DFT results

Al5Ag2Ni(11-20) surface (space group R3m, #160), t_film = 4.3 Å
functional: hybrid DFT (HSE06)
remark: doubtful: it includes the strain energy of another functional's geometry
surface formation energy: 1.0 J/m²

BiAlS2(001) surface (space group P2/c, #13), t_film = 11.8 Å
functional: hybrid DFT (HSE06)
remark: doubtful
work function Φ: 4.5 eV

InSc4GeC2 (space group P-6m2, #187), neutral scandium on the germanium site, 32-atom cell, μi = μi(pure element)
functional: DFT (r2SCAN)
remark: doubtful
E_form: 1.8 eV

FeBi2SnO6 (space group P21/c), (010) surface, 9.0 Å film
functional: PBEsol+U
remark: doubtful: it includes the strain energy of another functional's geometry
surface formation energy: 1.0 J/m²

Hg2GeTe4 (space group C2, #5)
functional: hybrid DFT (HSE06)
computed energy gap: 0.7 eV
lab value: Hg2GeTe4 (I-4): band gap = 0.4 eV (polycrystal, Goldsmid-Sharp estimate from the measured Seebeck maximum)

Te5S (space group P1, #1)
functional: r²SCAN+D3(BJ)
polycrystalline shear modulus in the Voigt-Reuss-Hill approximation: 11.38 GPa
polycrystalline Young's modulus (Hill): 28.55 GPa
νH: 0.254

ordered Zr0.25Ti0.75Ni2 (space group Immm, #71)
functional: DFT (r2SCAN)
DOS within ~0.4 eV of EF: 0.861 states/eV per atom

Ruddlesden-Popper Mn2Sr3O7, neutral oxygen vacancy defect (site 3 of 3), simulation box of 48 atoms
functional: DFT (r2SCAN)
remark: not the ground state
net magnetic moment of the simulation cell (spin only): 26 μ_B
largest on-site spin moment: 2.958 μ_B

Ag8Al (space group I4/mmm), (100) surface, 17.1 Å film
functional: r²SCAN+D4
work function Φ: 4.1 eV

GdSr2O4(010) surface (space group Pbam, #55), t_film = 10.0 Å
functional: DFT (r2SCAN)
magnetic moment: 0.9 μ_B/atom

SnPb3S3Se (space group R3m, #160)
functional: DFT-PBEsol
remark: doubtful: the gap is so narrow that the bands may be crossed or inverted
computed Eg (direct): 0.079 eV

ordered Na0.75Li0.25N3 (space group C2/m, #12)
functional: HSE06+BSE
binding energy of the lowest Q = 0 exciton: 3.163 eV

MoVSi(10-10) surface (space group P-62m, #189), t_film = 17.2 Å
functional: PET-OMat-S (machine-learned potential)
surface formation energy: 2.4 J/m²

Zr4GeC2S (space group P-6m2), (11-20) surface, 5.0 Å film
functional: r²SCAN+D3(BJ)
remark: doubtful: it includes the strain energy of another functional's geometry
surface formation energy: 2.4 J/m²

CuHfSc(100) surface (space group P4/nmm, #129), t_film = 6.3 Å
functional: DFT (r2SCAN)
surface formation energy: 1.8 J/m²

NiPdGe2 (space group P21/m, #11), gallium incorporated on the germanium sublattice (8-fold site), with 12.5% gallium
functional: hybrid DFT (HSE06)
DOS within ~0.4 eV of EF: 0.235 states/eV per atom

CaH2F4 (space group Fddd, #70)
functional: hybrid DFT (HSE06)
formation energy per atom: -2.7 eV per atom

Sn2GeSiO8 (space group Imm2), neutral O vacancy (site 1 of 4), 36-atom cell, from the pure elements
functional: hybrid DFT (HSE06)
E_form: 4.0 eV

beta-PbO (space group Pbcm)
functional: DD-RSH-CAM
computed widest DOS gap near the Fermi level EF: 3.211 eV
computed gap between the highest occupied and lowest unoccupied levels: 3.211 eV
lab value: band gap = 2.5 eV (orthorhombic beta)

V2SrBa2O8 (space group R-3m, #166), neutral vanadium vacancy defect, simulation box of 26 atoms
functional: TASK
remark: doubtful: the cell's symmetry or starting geometry may have kept it from a lower structure
net magnetic moment of the simulation cell (spin only): 1 μ_B
largest on-site spin moment: 0.233 μ_B

Zn7CaO8 (space group P3m1, #156)
functional: hybrid DFT (HSE06)
computed widest DOS gap near the Fermi level EF: 2.782 eV
computed gap between the highest occupied and lowest unoccupied levels: 2.782 eV

IrCs4O4(010) surface (space group C2/m, #12), t_film = 10.0 Å
functional: hybrid DFT (HSE06)
remark: doubtful
CBM depth below vacuum: 2.1 eV

Tl3Ho(111) surface (space group Pm-3m, #221), t_film = 8.1 Å
functional: DFT-PBEsol
DOS within ~0.2 eV of EF: 2.176 states/eV per atom
largest on-site spin moment: 3.502 μ_B

GaRh4LiO8 (space group F-43m, #216), neutral rhodium on the gallium site, 56-atom cell, μi = μi(pure element)
functional: BLYP
remark: doubtful: it includes the strain energy of another functional's geometry
E_form: 3.7 eV

Bi2AuF12 (space group P-1, #2)
functional: PET-MAD-S 1.6 (machine-learned potential)
remark: doubtful: it includes the strain energy of another functional's geometry
formation energy per atom: -1.8 eV per atom

Ag2Pd9Sc (space group P4/mmm, #123), copper incorporated on the silver sublattice, site fraction 1/8
functional: DFT-PBEsol
substitution energy E_sub: -0.1 eV

CrCaO3(001) surface (space group Pnma, #62), t_film = 5.2 Å
functional: DFT-PBEsol
remark: not the ground state
surface formation energy: 1.1 J/m²

Ru3Sc4Si, (110)-oriented film, ca. 9 Å thick, in the ordered crystal's own setting, outermost Ru sites occupied by Ir
functional: DFT-PBEsol
work function Φ: 4.2 eV

MnAu2Al (space group P4/mmm), neutral Au vacancy, 32-atom cell
functional: hybrid DFT (HSE06)
remark: not the ground state
DOS within ~0.4 eV of EF: 0.301 states/eV per atom
spin polarization around the Fermi energy: -18.49 %
net magnetic moment of the simulation cell (spin only): 35.5 μ_B
largest on-site spin moment: 4.464 μ_B

Mo4Nb5(110) surface (space group I4/mmm, #139), t_film = 20.4 Å
functional: DFT-PBEsol
work function Φ: 4.6 eV

ilmenite-type NbLiO3 (space group R-3, #148), phosphorus incorporated on the oxygen sublattice, site fraction 1/24
functional: r²SCAN+rVV10
computed widest DOS gap near the Fermi level EF: 1.270 eV
computed gap between the highest occupied and lowest unoccupied levels: 1.239 eV
lab value: undoped NbLiO3 (R3c): band gap = 4.0 eV (approximate value)

AlInSbAs(11-20) surface (space group P3m1, #156), t_film = 8.6 Å
functional: hybrid DFT (HSE06)
computed Eg (direct): 1.798 eV